Simulation summary

## Ga5P2As2Sb (space group R3m)
GGA-PBEsol results
shear modulus (Hill average): 40.33 GPa
Young's modulus (Hill average): 101.2 GPa
elastic constant C11: 127.0 GPa
elastic constant C12: 44.28 GPa
elastic constant C13: 33.92 GPa
elastic constant C33: 142.0 GPa

## face-centered cubic Au, +1.5% uniaxial strain along [111]
r²SCAN results
remark: doubtful: the k-mesh, or the interpolation on it, may be too coarse
volume: 17.6 Å³/atom
observed: unstrained Au (Fm-3m): volume = 16.88 Å³/atom (293 K, diffraction)

## wurtzite BP, +3% uniaxial strain along [11-20]
r2SCANh results
calculated smallest direct gap: 3.129 eV
observed: BP (F-43m): smallest direct gap = 4.25 eV (film, photo- and electroreflectance)

## W2GaC (space group P63/mmc)
rSCAN results
calculated band gap: 0.00 eV

## Ta2NbIrNi2 (space group I4mm)
GGA-PBEsol results
volume: 14.5 Å³/atom

## BaSrZn (space group F-43m)
r²SCAN results
density: 3.769 g/cm³
mean distance to the nearest neighbour: 3.463 Å
lattice constant a: 7.998 Å
mean distance from the Zn site to its 8 nearest neighbours: 3.463 Å

## Se5S3 (space group P1), at 2 GPa
rVV10 results
lowest optical phonon at the zone centre (negative if imaginary): 30.77 cm⁻¹

## InSb3STe5 (space group Pm)
MACE-MPA-0+D3(BJ) (machine-learned potential) results
shear modulus (Hill average): 15.48 GPa
Young's modulus (Hill average): 39.71 GPa
Poisson's ratio (Hill average): 0.282

## AsP3 (space group R3)
r²SCAN results
mean electronic relative permittivity: 14.13
long-wavelength refractive index (mean over directions): 3.759

## SrBiAgSe3 (space group Cmcm)
MACE-MPA-0 (machine-learned potential) results
volume: 27.1 Å³/atom

## NaCl-type CrC, -1.6% biaxial strain in the (110) plane
SOGGA results
lowest optical phonon at the zone centre (negative if imaginary): 490.8 cm⁻¹

## MoW3O12 (space group Pm)
GGA-PBEsol results
formation energy: -2.15 eV/atom

## Mg2HgZn3Te6 (space group P3m1)
GGA-PBEsol results
bulk modulus: 43 GPa

## GeMo3C3Sn (space group Amm2)
vdW-DF-cx results
density of states within about 0.2 eV of the Fermi level: 0.388 states/eV per atom

## Cd4HgSe5 (space group R3m), at 4 GPa
r²SCAN results
remark: without LO-TO splitting
highest zone-center phonon: 213 cm-1

## KAgNaIrH6 (space group F-43m)
HSE results
calculated band gap: 4.30 eV

## In3Ga2As2Sb3 (space group R3m)
GAM results
remark: without LO-TO splitting
highest zone-center phonon: 222 cm-1

## HfCuAg (space group I4mm), on the lattice of HfAuAg
BEEF-vdW results
density of states within about 0.2 eV of the Fermi level: 0.611 states/eV per atom
mean Fermi velocity: 2.527 10⁵ m/s
Drude plasma energy (mean over directions): 2.662 eV
Drude plasma energy (in the basal plane): 2.811 eV
Drude plasma energy (along c): 2.335 eV
resistivity times mean free path, ρλ (mean over directions): 22.16 10⁻¹⁶ Ω m²

## Mg3CdO4 (space group Cmmm), at 15 GPa
r²SCAN results
lattice constant a: 6.032 Å
lattice constant b: 8.491 Å
lattice constant c: 2.987 Å
density: 5.412 g/cm³
mean distance to the nearest neighbour: 2.073 Å
shortest distance from Cd to its first shell of neighbours: 2.217 Å

## AgGaTe2 (space group I-42d)
HSE results
lowest optical phonon at the zone centre (negative if imaginary): 33.20 cm⁻¹

## MgCu2O4 (space group I4_1/a)
r²SCAN results
calculated smallest direct gap: 1.007 eV

## K2CaH3F (space group Immm)
GGA-PBEsol results
formation energy: -1.07 eV/atom

## Rb2Ag2SeTe (space group P-6m2)
HSE results
calculated smallest direct gap: 0.711 eV

## RbCdIrBr6 (space group P312)
TM results
volume: 34.0 Å³/atom